First-principles data

We ran PBEsol+SOC on In6Al2O (Fm-3m) (on the lattice of Sc6Al2O) (remark: doubtful) and found that its density of states within about 0.2 eV of the Fermi level is 0.415 states/eV per atom.

We ran DFT-LDA on InB3NP3 (Pm, no. 6) (at 12 GPa) and found that its volume is 11.2 Å³/atom.

We ran r2SCAN meta-GGA on Mn2ThSi2 (I4/mmm, no. 139) (spins 120° spiral) (remark: doubtful) and found that its volume is 16.7 Å³/atom. As measured, Mn2ThSi2 (I4/mmm) has a volume of 16.97 Å³/atom (diffraction).

When Cs2ScI5 (P4/mmm) (-0.75% uniaxial strain along [001]) is calculated with r2SCAN meta-GGA (remark: doubtful), the electron effective mass is 2.56 m_e.

When C4H9PO4Se (Pc, no. 7) is calculated with r2SCAN+D3(BJ) (remark: doubtful), the electron effective mass is 3.16 m_e.

We ran DD-r2SCANH on zinc monosulfide (ZnS) (P42/mnm, no. 136) and found that its calculated smallest direct gap is 4.091 eV. In the lab, ZnS (cubic, F-43m) shows a band gap of 3.8 eV (single crystal).

We ran r2SCAN+D3(BJ) on V2PdS2Se4 (C2/m, no. 12) and found that its formation energy is -0.70 eV/atom.

We ran PET-MAD-S 1.6 (machine-learned potential) on ZrAg3F7 (R3m, no. 160) (remark: without LO-TO splitting) and found that its highest zone-center phonon is 548 cm-1.